Computed values

Task: estimate the DFT (PBEsol) result for rhombohedral Bi₂ScNaO₆ (R3, #146).
Answer: a-axis lattice constant 5.614 Å, c lattice constant 15.44 Å, ρ 6.877 g cm⁻³ and mean NN distance 2.138 Å

Q: What does HSE06 hybrid DFT give for monoclinic AlScLu₂O₆ (C2/m, #12) (+3% uniaxial strain along [010])?
A: The electron effective mass is 0.54 m_0.

Q: What does MS1 give for tetragonal Bi₂Ga₅AsSb₂ (I-4m2, #119)?
A: The atomic volume is 29 Å³ per atom.

Task: estimate the HSE06@PBE result for InGaP2 (P3m1) (-1.5% biaxial strain in the (0001) plane).
Answer: calculated lowest direct bandgap 1.546 eV
Measurements on unstrained Ga0.5In0.5P (alloy, F-43m) find a band gap of 1.9 eV (298 K, direct, random alloy (disordered Ga/In)).

Q: What does DFT (PBEsol) give for rhombohedral CrV₃N₄ (R-3m, #166) (remark: doubtful)?
A: The net magnetic moment μ is 0.2 μ_B/atom.

Task: estimate the MS2 result for BaCaNb2O6 (P4/mmm) (remark: doubtful: it includes the strain energy of another functional's geometry).
Answer: formation energy per atom -3.0 eV/atom

Task: estimate the r2SCAN meta-GGA result for a sheet of ZrSnSSe3.
Answer: calculated VBM–CBM gap 0.2 eV

Task: estimate the r2SCAN meta-GGA result for tetragonal InCoMn₂N (P4/mmm, #123) (-2% biaxial strain in the (001) plane) (remark: doubtful: the result may owe much to the strain of another method's geometry).
Answer: net magnetic moment μ 1.0 μ_B/atom

Task: estimate the HSE06 hybrid DFT result for monoclinic SnNaF₂Cl (P2₁/m, #11).
Answer: a-axis lattice constant 6.301 Å, length of lattice vector b 3.956 Å, c lattice constant 8.050 Å, ρ 3.625 g cm⁻³, mean NN distance 2.316 Å and conventional unit-cell parameter β 100.8 °

Task: estimate the r2SCAN meta-GGA result for orthorhombic Ru₆WTa₅ (Immm, #71).
Answer: Debye temperature from elastic wave velocities 368.0 K

Q: What does HSE06 hybrid DFT give for KLiWO4 (I-4)?
A: The formation energy per atom is -2.2 eV/atom.

Task: estimate the DFT-LDA result for triclinic C₁₀H₁₂P₂O₈S₂ (P-1, #2) (remark: doubtful).
Answer: directional harmonic mean hole mass ⟨1/m_h*⟩⁻¹ 5.372 m_0

Q: What does PET-OMat-S (machine-learned potential) give for hexagonal InAg₃AuNi (P-6m2, #187)?
A: The atomic volume is 17 Å³ per atom.

Q: What does PET-MAD-S 1.6 (machine-learned potential) give for tetragonal Pb₅GeSe₃S₃ (P4/mmm, #123) (on the lattice of Pb5SnSe3S3)?
A: The modulus of rigidity (Hill average) is 20.48 GPa, the modulus of elasticity (Hill average) is 53.66 GPa, the elastic stiffness coefficient c11 is 82.07 GPa, the elastic stiffness coefficient c12 is 48.24 GPa, the elastic stiffness coefficient c13 is 14.39 GPa and the elastic stiffness coefficient c33 is 105.8 GPa.

Task: estimate the HSE06+D3 result for hexagonal Rn (P6₃/mmc, #194).
Answer: atomic volume 77 Å³ per atom

Q: What does optPBE-vdW give for triclinic C₁₄H₄Br₆N₄ (P-1, #2)?
A: The calculated lowest direct bandgap is 1.821 eV.

Task: estimate the HSE06 hybrid DFT result for rhombohedral Cu₃Pt₂Mo₃ (R32, #155).
Answer: calculated VBM–CBM gap 0.0 eV

Task: estimate the DFT (PBEsol) result for AuPbBi (F-43m).
Answer: calculated VBM–CBM gap 0.0 eV

Q: What does HSE06 hybrid DFT give for IrTeBr (P3m1)?
A: The calculated VBM–CBM gap is 2.0 eV.

Q: What does optB88-vdW give for monoclinic SrSe₂ (C2/c, #15)?
A: The modulus of rigidity (Hill average) is 17.22 GPa, the modulus of elasticity (Hill average) is 45.39 GPa, the Poisson's ratio ν_H in the Hill approximation is 0.318, the polycrystalline longitudinal sound velocity is 3.727 km/s, the transverse elastic wave velocity in the polycrystal is 1.927 km/s and the Debye temperature from elastic wave velocities is 208.3 K.

Q: What does HSE06 hybrid DFT give for tetragonal Mn₅VTa₄ (P4/mmm, #123) (+2% biaxial strain in the (001) plane, other dimensions held)?
A: The calculated VBM–CBM gap is 0.0 eV.

Q: What does LAK give for chalcopyrite MgSiP₂ (-1.5% uniaxial strain along [110])?
A: The directional harmonic mean hole mass ⟨1/m_h*⟩⁻¹ is 0.413 m_0.

Q: What does HSE06+D3(BJ) give for monoclinic C₃H₆NSb (C2/c, #15) (at 4 GPa)?
A: The calculated VBM–CBM gap is 4.1 eV.

Task: estimate the DFT (PBEsol) result for rhombohedral PbTi₂N (R-3m, #166).
Answer: mean density of states in a window of roughly ±0.2 eV centred on E_F 0.570 states/eV per atom, mean Fermi speed 4.485 10⁵ m/s, modulus of rigidity (Hill average) 59.74 GPa, modulus of elasticity (Hill average) 155.8 GPa, elastic stiffness coefficient c11 257.2 GPa and elastic stiffness coefficient c12 108.5 GPa

Q: What does r2SCAN+D3(BJ) give for cubic NbSe₂ (Pa-3, #205)?
A: The transverse elastic wave velocity in the polycrystal is 2.320 km/s and the Debye temperature from elastic wave velocities is 279.8 K.
As measured, NbSe2 (layered hexagonal, P63/mmc) has a Debye temperature of 224 K (single crystal, calorimetric, specific heat).

Task: estimate the r2SCAN meta-GGA result for orthorhombic MoCrB₂ (Amm2, #38).
Answer: a-axis lattice constant 2.999 Å, length of lattice vector b 3.043 Å, c lattice constant 8.187 Å, ρ 7.537 g cm⁻³ and mean NN distance 2.023 Å

Q: What does DFT (PBEsol) give for Lu3TiSn2N2 (P3m1)?
A: The atomic volume is 17 Å³ per atom.

Q: What does OFR2 give for trigonal Co₄SrBaO₈ (P-3, #147) (+3% uniaxial strain along [0001])?
A: The largest atomic spin magnetic moment is 2.176 μ_B.

Task: estimate the TASK result for NiAs-type MgTe (P6₃/mmc, #194) (+3% biaxial strain in the (0001) plane).
Answer: directional harmonic mean hole mass ⟨1/m_h*⟩⁻¹ 0.377 m_0

Task: estimate the DFT (PBEsol) result for tetragonal InCuPb₂O₃S (P4/nmm, #129).
Answer: formation energy per atom -0.9 eV/atom

Q: What does PET-OMAD-S (machine-learned potential) give for Nb3Au2 (I4/mmm) (+3% uniaxial strain along [001])?
A: The ΔE vs. the undeformed cell is 8.083 meV atom⁻¹ and the axial stress under uniaxial loading (tensile positive) is 4.810 GPa.

Q: What does r2SCAN meta-GGA give for Cs2NaNF6 (Fm-3m) (at 6 GPa)?
A: The atomic volume is 14 Å³ per atom.